First-principles data

## Ag₂ZnSiTe₄ (space group No. 82)
r2SCAN+rVV10 results
B0: 50 GPa

## Er₆InGa₂ (space group No. 71)
DFT (r2SCAN) results
B0: 61 GPa

## Ca2AgZn3 (space group Cm)
r2SCAN+rVV10 results
B0: 54 GPa

## AuCu3-type YSn₃ (space group No. 221)
r2SCAN+rVV10 results
B0: 66 GPa

## BaCaGaF7 (space group P2/c)
DFT (r2SCAN) results
B0: 66 GPa

## Tm₂InTe (space group No. 123)
r2SCAN+rVV10 results
B0: 68 GPa

## ZnAl2GeN4 (space group Pmn21)
DFT (r2SCAN) results
B0: 199 GPa

## cadmium thioindate (space group No. 227)
r2SCAN+rVV10 results
B0: 77 GPa
expt.: bulk modulus 78 GPa (powder, high-pressure X-ray diffraction)

## InGa7Sb8 (space group F-43m)
DFT (r2SCAN) results
B0: 52 GPa

## SrPd₂Zn₂ (space group No. 139)
DFT (r2SCAN) results
B0: 79 GPa

## 2-manganese tetraphosphide (space group No. 2)
r2SCAN+rVV10 results
B0: 148 GPa

## strontium monoaluminate (space group No. 166)
DFT (r2SCAN) results
B0: 81 GPa

## Pt₅B₂ (space group No. 15)
DFT (r2SCAN) results
B0: 241 GPa

## CdC₄N₂H₄Cl₂ (space group No. 12)
r2SCAN+rVV10 results
B0: 24 GPa

## Ca₂Pd₂Si (space group No. 15)
r2SCAN+rVV10 results
B0: 73 GPa

## antiferroelectric lead(II) zirconate
DFT (r2SCAN) results
B0: 125 GPa
expt.: bulk modulus 102 GPa

## Li₆Ni₉(PO₄)₈ (space group No. 2)
r2SCAN+U results
B0: 112 GPa

## LiCo₃O₆ (space group No. 12)
DFT (r2SCAN) results
B0: 86 GPa

## TmCu₄Al₇O₁₆ (space group No. 10)
r2SCAN+U results
B0: 188 GPa

## TaTeS (space group No. 11)
r2SCAN+rVV10 results
B0: 41 GPa

## Rh7Al (space group Fm-3m)
DFT (r2SCAN) results
B0: 264 GPa

## SrCaYBiO₆ (space group No. 4)
DFT (r2SCAN) results
B0: 131 GPa

## 3R-copper indium oxide
DFT (r2SCAN) results
B0: 140 GPa

## MnFePd₆ (space group No. 123)
DFT (r2SCAN) results
B0: 175 GPa